r2SCAN run on Tb6Ni2Sn (Immm) (remark: metallic, and in good metals electrons carry most of the heat) finished: bulk over shear modulus = 2.55, longitudinal sound speed = 3.22 km/s, transverse sound speed = 1.64 km/s, mean sound speed = 1.83 km/s, Debye temperature = 185 K, minimum lattice thermal conductivity = 0.42 W/(m K)
r2SCAN run on NbPt2Zn (P4/mmm) (remark: metallic, and in good metals electrons carry most of the heat) finished: bulk over shear modulus = 2.21, longitudinal sound speed = 4.82 km/s, transverse sound speed = 2.56 km/s, mean sound speed = 2.86 km/s, Debye temperature = 344 K, minimum lattice thermal conductivity = 0.90 W/(m K)
r2SCAN run on ordered Hf0.75Ti0.25 (P6_3/mmc) (remark: metallic, and in good metals electrons carry most of the heat) finished: bulk over shear modulus = 1.90, longitudinal sound speed = 4.06 km/s, transverse sound speed = 2.26 km/s, mean sound speed = 2.51 km/s, Debye temperature = 271 K, minimum lattice thermal conductivity = 0.62 W/(m K)
r2SCAN run on Y4IrGa3 (Pmm2) (remark: metallic, and in good metals electrons carry most of the heat) finished: bulk over shear modulus = 2.29, longitudinal sound speed = 4.29 km/s, transverse sound speed = 2.25 km/s, mean sound speed = 2.52 km/s, Debye temperature = 263 K, minimum lattice thermal conductivity = 0.60 W/(m K)
r2SCAN run on Hf2Ga3 (Fdd2) (remark: metallic, and in good metals electrons carry most of the heat) finished: bulk over shear modulus = 1.76, longitudinal sound speed = 4.58 km/s, transverse sound speed = 2.60 km/s, mean sound speed = 2.89 km/s, Debye temperature = 333 K, minimum lattice thermal conductivity = 0.81 W/(m K)
r2SCAN run on La2Ni16Al (R3m) (remark: metallic, and in good metals electrons carry most of the heat) finished: bulk over shear modulus = 2.14, longitudinal sound speed = 5.43 km/s, transverse sound speed = 2.92 km/s, mean sound speed = 3.26 km/s, Debye temperature = 414 K, minimum lattice thermal conductivity = 1.1 W/(m K)
r2SCAN run on Y4CoIn3 (P4/mmm) (remark: metallic, and in good metals electrons carry most of the heat) finished: bulk over shear modulus = 1.82, longitudinal sound speed = 4.22 km/s, transverse sound speed = 2.38 km/s, mean sound speed = 2.64 km/s, Debye temperature = 270 K, minimum lattice thermal conductivity = 0.59 W/(m K)
r2SCAN run on LiEu2(CN2)I3 (Fd-3m) finished: bulk over shear modulus = 2.23, longitudinal sound speed = 3.30 km/s, transverse sound speed = 1.75 km/s, mean sound speed = 1.96 km/s, Debye temperature = 201 K, minimum lattice thermal conductivity = 0.45 W/(m K)
r2SCAN run on Zr3CoIr2Al3 (P-62m) (remark: metallic, and in good metals electrons carry most of the heat) finished: bulk over shear modulus = 2.64, longitudinal sound speed = 5.34 km/s, transverse sound speed = 2.68 km/s, mean sound speed = 3.00 km/s, Debye temperature = 350 K, minimum lattice thermal conductivity = 0.91 W/(m K)
r2SCAN+rVV10 run on ordered GeTe0.8Se0.2 (C2/m) finished: bulk over shear modulus = 1.20, longitudinal sound speed = 4.38 km/s, transverse sound speed = 2.75 km/s, mean sound speed = 3.03 km/s, Debye temperature = 308 K, minimum lattice thermal conductivity = 0.64 W/(m K)
r2SCAN+rVV10 run on dicalcium nitride (P-3m1) (remark: metallic, and in good metals electrons carry most of the heat) finished: bulk over shear modulus = 2.65, longitudinal sound speed = 5.06 km/s, transverse sound speed = 2.54 km/s, mean sound speed = 2.84 km/s, Debye temperature = 295 K, minimum lattice thermal conductivity = 0.68 W/(m K)
r2SCAN run on LiInSe2 (R-3m) finished: bulk over shear modulus = 1.52, longitudinal sound speed = 3.97 km/s, transverse sound speed = 2.35 km/s, mean sound speed = 2.60 km/s, Debye temperature = 278 K, minimum lattice thermal conductivity = 0.62 W/(m K); vs experiment: LiInSe2 (Pna21): Debye temperature = 265 K (calorimetric, adiabatic microcalorimetry from 2 K)
r2SCAN run on Li4TaNb3O12 (R3) finished: bulk over shear modulus = 1.66, longitudinal sound speed = 6.38 km/s, transverse sound speed = 3.68 km/s, mean sound speed = 4.09 km/s, Debye temperature = 555 K, minimum lattice thermal conductivity = 1.6 W/(m K)
r2SCAN run on La3NiPt2ZnSn2 (Amm2) (remark: metallic, and in good metals electrons carry most of the heat) finished: bulk over shear modulus = 2.52, longitudinal sound speed = 3.81 km/s, transverse sound speed = 1.94 km/s, mean sound speed = 2.17 km/s, Debye temperature = 229 K, minimum lattice thermal conductivity = 0.53 W/(m K)
r2SCAN run on InSbO4 (P21/c) finished: bulk over shear modulus = 2.29, longitudinal sound speed = 6.37 km/s, transverse sound speed = 3.35 km/s, mean sound speed = 3.74 km/s, Debye temperature = 487 K, minimum lattice thermal conductivity = 1.4 W/(m K)
r2SCAN run on type-II clathrate silicon finished: bulk over shear modulus = 1.65, longitudinal sound speed = 8.63 km/s, transverse sound speed = 4.99 km/s, mean sound speed = 5.54 km/s, Debye temperature = 578 K, minimum lattice thermal conductivity = 1.3 W/(m K); vs experiment: Si (cubic, Fd-3m): longitudinal speed of sound = 9 km/s; Si (diamond, Fd-3m): transverse speed of sound = 5845 m/s (298 K); Si (phase not stated): Debye temperature = 645 K (listed as high-temperature value)